DFT results

| crystal | symmetry | system | theory | remark | result | lab value |
|---|---|---|---|---|---|---|
| Y$_{6}$ScAlN$_{8}$ | P2/m | - | HSE06 hybrid DFT | - | volume 13.3 Å³ per atom | - |
| orthorhombic beryllium silicon nitride | - | ε$_{biax}$ = -1% in the (010) plane | HSE06 hybrid DFT | - | volume 8.1 Å³ per atom | unstrained BeSiN2 (Pna21): volume 8.36 Å³/atom (diffraction) |
| Rh$_{5}$Cu$_{4}$ | I4/mmm | - | MACE-MPA-0 (machine-learned potential) | without LO-TO splitting | highest optical phonon frequency at Γ 193 cm^-1 | - |
| AgIn$_{6}$Sb | P4/mmm | - | HSE06 hybrid DFT | - | calculated bandgap 0.00 eV | - |
| RhNiCu3Al5 | P4mm | -1% biaxial strain in the (100) plane | HSE06 hybrid DFT | - | average DOS within approximately ±0.2 eV of the Fermi level 0.213 states/eV per atom; total energy per atom referenced to zero strain 0.141 meV/atom; mean in-plane stress σ$_{∥}$ (positive = tensile) -1.020 GPa | - |
| C6H6N2O4Se | Cc | - | r2SCAN+D4 | - | enthalpy of formation -0.12 eV atom⁻¹ | - |
| MgCd$_{2}$ZnO$_{4}$ | Pmm2 | - | HLE16 | - | CBM effective mass 0.21 m0 | - |
| Cd$_{2}$Zn$_{4}$S$_{3}$Se$_{3}$ | P3m1 | - | PET-MAD-S 1.6+D3(BJ) (machine-learned potential) | - | lowest zone-centre optic mode frequency (negative when imaginary) 25.03 cm^-1 | - |